Calculated properties

Task: estimate the DFT-r2SCAN result for Cd$_2$Mg$_2$S$_3$Te (P3m1, #156).
Answer: V/N 26 A^3/atom

Q: What does GFN1-xTB (tight binding) give for rock-salt PbTe (Fm-3m)?
A: The V/N is 30 A^3/atom.
In the lab, PbTe (Fm-3m) shows a volume of 33.90 Å³/atom (diffraction).

Q: What does DFT-PBEsol give for HgZn3S3Te (Cm)?
A: The V/N is 23 A^3/atom.

Task: estimate the rSCAN result for CsCl-type KBr.
Answer: V/N 31 A^3/atom
Measurements on KBr (Fm-3m) find a volume of 35.69 Å³/atom (diffraction).

Task: estimate the rVV10 result for NiO (Fm$\bar{3}$m, #225) (remark: not the ground state).
Answer: V/N 10 A^3/atom
When it is measured, the volume is 9.12 Å³/atom (diffraction).

Task: estimate the PET-MAD-S 1.6 (machine-learned potential) result for Cu$_2$Sb$_3$Sn (Amm2, #38) (at 1.5 GPa).
Answer: V/N 22 A^3/atom

Task: estimate the DFT-PBE result for Nb$_2$Se$_3$ (P2$_1$/m, #11) (-1.5% (001) biaxial strain).
Answer: V/N 20 A^3/atom
As measured, unstrained Nb2Se3 (P21/m) has a volume of 20.02 Å³/atom (diffraction).

Task: estimate the rigid-ion Morse (force field) result for SnGe$_2$O$_6$ (C2, #5) (-1.2% (001) biaxial strain).
Answer: V/N 18 A^3/atom

Q: What does PBE+D3(BJ) give for VReS2Te2 (Pm, #6)?
A: The V/N is 20 A^3/atom.

Q: What does DFT-r2SCAN give for IrCu$_3$ (Fm$\bar{3}$m, #225)?
A: The V/N is 12 A^3/atom.

Task: estimate the DFT-PBEsol result for KScTi$_2$O$_6$ (Pmm2, #25).
Answer: V/N 12 A^3/atom

Q: What does DFT-PBEsol give for Pd$_3$Sn (Pmmn, #59) (+1.6% (100) biaxial strain)?
A: The V/N is 16 A^3/atom.
Experiment gives unstrained Pd3Sn (Pm-3m) a volume of 15.61 Å³/atom (diffraction).

Task: estimate the PBEsol+D3 result for trigonal Se.
Answer: V/N 24 A^3/atom
As measured, Se (P3221) has a volume of 26.10 Å³/atom (diffraction).

Q: What does DFT-PBE give for YMg3Si2 (P6/mmm)?
A: The V/N is 21 A^3/atom.

Task: estimate the PBE+D3(BJ) result for PbTiCSn (Pmm2) (at 1 GPa).
Answer: V/N 21 A^3/atom

Task: estimate the PET-OMAD-S (machine-learned potential) result for GeSiC$_2$ (P$\bar{4}$m2, #115).
Answer: V/N 11 A^3/atom